Compound  Space group  Functional  Longitudinal speed of sound in a polycrystal [km/s]  Transverse speed of sound in a polycrystal [km/s]  Elastic Debye temperature [K]  expt.
GaAl4AsSb4  Imm2  DFT (PBEsol)  4.676  2.637  288.4  -
BeO2  Pa-3, No. 205  DFT (PBEsol)  11.22  6.962  1224  -
ZrTi3V6Ir2  R3m  DFT (PBEsol)  5.936  3.013  408.2  -
Sr4Rh2Au2CN  I4/mmm, No. 139  hybrid DFT (HSE06)  3.984  2.198  258.3  -
CsRbPdH4  I-4m2, No. 119  DFT (PBEsol)  2.429  1.258  148.9  -
rock-salt SnSe  Fm-3m  DFT (PBEsol)  3.971  2.277  252.9  SnSe (Pnma): transverse speed of sound 1250 m/s, or 1.25 km/s (ultrasonic pulse echo); SnSe (orthorhombic, Pnma): Debye temperature 210 K (80 K); SnSe (α, Pnma): longitudinal speed of sound 2717 m/s
cubic BaZrO3  Pm-3m  MACE-MPA-0 (machine-learned potential)  6.654  3.789  503.7  Debye temperature 544 K (from elastic constants, ultrasonic pulse echo)
MoIr3Co2  P-1, No. 2  DFT (PBEsol)  5.649  3.157  443.8  -